First-principles data

Within PBE+D3(BJ), zinc-blende AlP (F-43m) (remark: without LO-TO splitting) is found to have an ω_max(Γ) of 445 cm^-1. Measurements on it find a zone-centre TO phonon of 439.4 cm⁻¹ (zincblende, single crystal). zinc-blende GaSb (+1% [111] uniaxial strain) was studied in LDA (remark: without LO-TO splitting), where its ω_max(Γ) equals 228 cm^-1. In the lab, GaSb (F-43m) shows a highest zone-centre phonon of 226 cm⁻¹ (by Raman scattering, on a bulk sample). Within PBE, thortveitite-type Y2Si2O7 (+1.6% uniaxial deformation along [001], cell otherwise fixed) is found to have an average nearest-neighbor distance ⟨dNN⟩ of 1.762 angstrom, a shortest O–neighbor distance in the first coordination shell of 1.646 angstrom and a maximum first-shell bond length around oxygen of 1.655 angstrom. ordered HfGa0.5Al0.5 (Cmmm) ((010) biaxial strain, ε = +2%) was studied in r²SCAN, where its electronic DOS in a window of about ±0.2 eV centered on the Fermi energy equals 0.709 states/eV per atom. Within SevenNet-0 (machine-learned potential), zinc-blende Si0.5Ge0.5 (F-43m) ((001) biaxial strain, ε = +0.75%) (remark: without LO-TO splitting) is found to have an ω_max(Γ) of 330 cm^-1. Measurements on Si0.5Ge0.5 (diamond-type random alloy, Fd-3m) find a highest zone-centre phonon of 490 cm⁻¹ (film, 300 K, Raman scattering). Na2BiSbO6 (R3) ((0001) biaxial strain, ε = +1%) was studied in PBE0@PBE, where its computed band-gap energy equals 3.73 eV. Within LDA+SOC, an atomically thin sheet of ordered ZrS1.5Se0.5 (biaxially strained in plane by +1.6%) is found to have an E_vac − E_CBM of 6.03 eV. ordered Mg0.5Zn0.5Cl2 (P-4m2) was studied in PET-MAD-S 1.6+D3(BJ) (machine-learned potential), where its wavenumber of the lowest-lying optical phonon at the Brillouin zone centre (negative if imaginary) equals 48.43 cm^-1.